Formula  Symmetry  System  Theory  Remark  Result  experiment
tetragonal BaMg₄Ge₃  No. 123  -  r²SCAN  -  lattice constant a 4.630 Å; lattice constant c 8.739 Å  a = 4.633 Å
AlN in the flat-layer P6_3/mmc-type hexagonal structure (planarity imposed), 16.7% of cation sites occupied by La  -  ε_xx = ε_yy = +3% referred to the wurtzite phase's (0001) plane, one SQS realization, Al₄₀La₈N₄₈  r²SCAN  not checked against measurements  lattice constant a 3.348 Å; lattice constant c 4.803 Å  -
Sr₄Ti₃O₁₀:Sn (Ruddlesden-Popper structure, 1 Sn in place of Ti per 2 f.u.)  -  fully relaxed, space group C2/m, axes of the ideal Ruddlesden-Popper cell with a ≤ b  GGA-PBEsol  not checked against measurements  lattice constant a 3.901 Å; lattice constant b 3.901 Å; lattice constant c 28.268 Å; volume per formula unit 215.13 Å³; mean bond angle at the anions that join octahedra 173.2 degrees  -
cubic LaIn₃  No. 221  -  RPBE  -  lattice constant a 4.855 Å  a = 4.739 Å
Mg-Hf co-doped wurtzite Al₀.₇₅Sc₀.₂₅N with 2.08% Mg and 2.08% Hf on the cation sites  -  stress-free, Al₃₄Sc₁₂HfMgN₄₈ SQS supercell, one configuration  r²SCAN  not checked against measurements  lattice constant a 3.238 Å; lattice constant c 5.023 Å  -
Ti-doped rocksalt GaN with Ti on 12.5% of cation sites and charge-compensating cation vacancies on 4.17%  -  stress-free, Ga₄₀Ti₆N₄₈ SQS supercell, one configuration  GGA-PBEsol  not checked against measurements  lattice constant a 4.224 Å  -
cubic Cu₂TiAl  No. 225  -  r²SCAN  -  lattice constant a 5.981 Å  a = 6.024 Å (diffraction)
NbNiAs  Pnma  axes b < a < c  r²SCAN  -  lattice constant a 6.315 Å; lattice constant b 3.696 Å; lattice constant c 7.263 Å  -
sphalerite-type Al₀.₆₇Sc₀.₃₃N with 2.08% Ca occupancy of the cation sites and 2.08% O occupancy of the anion sites  -  stress-free, Al₃₁Sc₁₆CaN₄₇O SQS supercell, one configuration  GGA-PBEsol  not checked against measurements  lattice constant a 4.548 Å  -
the 180° domain wall on (10-10) in wurtzite Al0.741Sc0.130Y0.130N  -  the zigzag inversion boundary IDB*, one random arrangement of 216 sites  r2SCAN+rVV10  -  lattice constant a (of a single domain) 3.262 Å; lattice constant c (of a single domain) 5.050 Å  -
HfO₂ (Pca2₁) doped with Ti at 6.25% of the cation sublattice  -  (001) thin film under 0% biaxial strain, one quasirandom Hf₃₀Ti₂O₆₄ supercell  r²SCAN  not checked against measurements  lattice constant a 5.242 Å; lattice constant b 5.011 Å; lattice constant c 5.046 Å  -
layered hexagonal (held flat) AlN with Ca on 4.17% of the cation sites and V on 2.08% of the cation sites  -  stress-free, one quasi-random Al45Ca2VN48 cell  r2SCAN+rVV10  not checked against measurements  lattice constant a 3.319 Å; lattice constant c 4.175 Å  -